When CsRb3Na2P2 [P3m1] is calculated with DFT (PBEsol), the formation energy is -0.24 eV/atom.

We ran optPBE-vdW on monoclinic AgCuIn2S2Te2 [C2, monoclinic] and found that its formation energy is -0.37 eV/atom.

We ran MS2 on orthorhombic AgAuIn2Te4 [Fmm2, orthorhombic] (remark: doubtful: it includes the strain energy of another functional's geometry) and found that its formation energy is -0.18 eV/atom.

We ran DFT (PBEsol) on hexagonal HfCuIn [P6_3/mmc, hexagonal] and found that its formation energy is -0.17 eV/atom.

When InGaAl3N5 [R3m] is calculated with PET-OMAD-S (machine-learned potential), the formation energy is -0.95 eV/atom.

When monoclinic CaPb2Cl6 [C2/m, monoclinic] is calculated with r2SCAN+rVV10, the formation energy is -1.87 eV/atom.

We ran AM05 on CdY3C [Pm-3m] and found that its formation energy is -0.35 eV/atom.

We ran r2SCAN meta-GGA on tetragonal ScZrGa [P4/nmm, tetragonal] and found that its formation energy is -0.43 eV/atom.

We ran r2SCAN meta-GGA on InAl3Bi4 [Cm] and found that its formation energy is -0.02 eV/atom.

When RuPdGaAl [F-43m] is calculated with MACE-MPA-0 (machine-learned potential), the formation energy is -0.63 eV/atom.

When trigonal In2SnSTe2 [P3m1, trigonal] is calculated with r2SCAN+rVV10 (remark: doubtful: it includes the strain energy of another functional's geometry), the formation energy is -0.38 eV/atom.

We ran r2SCAN+rVV10 on SrGeF [R-3m] and found that its formation energy is -2.41 eV/atom.

When monoclinic NbSi3C3Sn [Pm, monoclinic] is calculated with HSE06 hybrid DFT, the formation energy is 0.46 eV/atom.

When As2Te2Se [P21/m] is calculated with r2SCAN+D3(BJ) (remark: doubtful: it includes the strain energy of another functional's geometry), the formation energy is 0.04 eV/atom.

We ran HSE06 hybrid DFT on tetragonal ScTiP2 [P4/mmm, tetragonal] and found that its formation energy is -1.40 eV/atom.

We ran r2SCAN meta-GGA on tetragonal CaNiAgSi2 [I-4m2, tetragonal] and found that its formation energy is -0.37 eV/atom.

When triclinic magnesium hexafluoroantimonate [P-1, triclinic] is calculated with vdW-DF2, the formation energy is -2.66 eV/atom.

When orthorhombic SrLuCo4Ge4 [Cmmm, orthorhombic] is calculated with HSE06 hybrid DFT, the formation energy is -0.28 eV/atom.

We ran mBEEF on orthorhombic BSF [Amm2, orthorhombic] (remark: doubtful: it includes the strain energy of another functional's geometry) and found that its formation energy is -1.59 eV/atom.

We ran DFT (PBEsol) on hexagonal Ni6CoSb [P-6m2, hexagonal] and found that its formation energy is -0.04 eV/atom.

As measured, Mg2Pt (I4/mcm) has a formation enthalpy of -195.6 kJ/mol (powder, 298 K, solution calorimetry in tin). When tetragonal Mg2Pt [I4/mcm, tetragonal] is calculated with DFT-LDA (remark: doubtful: it includes the strain energy of another functional's geometry), the formation energy is -0.70 eV/atom.

When triclinic CsRbHOCl [P1, triclinic] is calculated with MACE-MPA-0 (machine-learned potential), the formation energy is -1.66 eV/atom.

We ran HSE06 hybrid DFT on rhombohedral PdSnS2 [R-3m, rhombohedral] and found that its formation energy is -0.26 eV/atom.

When hexagonal Ti4In3 [P6/mmm, hexagonal] is calculated with MACE-MPA-0 (machine-learned potential), the formation energy is 0.08 eV/atom.

When trigonal Ca2SeH2 [P-3m1, trigonal] is calculated with HSE06 hybrid DFT, the formation energy is -1.20 eV/atom.

When tetragonal ordered Li0.5Na0.5Al0.5Ga0.5S2 [I-4, tetragonal] is calculated with revTPSS, the formation energy is -1.13 eV/atom.

We ran PET-OMat-S (machine-learned potential) on tetragonal AuCuZnAl [P4mm, tetragonal] and found that its formation energy is -0.21 eV/atom.

We ran SevenNet-l3i5 (machine-learned potential) on monoclinic Ag2HfCl2Br4 [C2/m, monoclinic] and found that its formation energy is -1.11 eV/atom.

When La3Al2 [Immm] is calculated with SG4, the formation energy is -0.31 eV/atom.

We ran HSE06 hybrid DFT on orthorhombic ordered Ga0.8Al0.2P0.6As0.4 [Imm2, orthorhombic] (remark: doubtful: it includes the strain energy of another functional's geometry) and found that its formation energy is -0.53 eV/atom.

When rhombohedral Na2SrGeBr6 [R3, rhombohedral] is calculated with HSE06 hybrid DFT, the formation energy is -1.57 eV/atom.

We ran vdW-DF2 on W2O2I5Br3 [P1] and found that its formation energy is -1.10 eV/atom.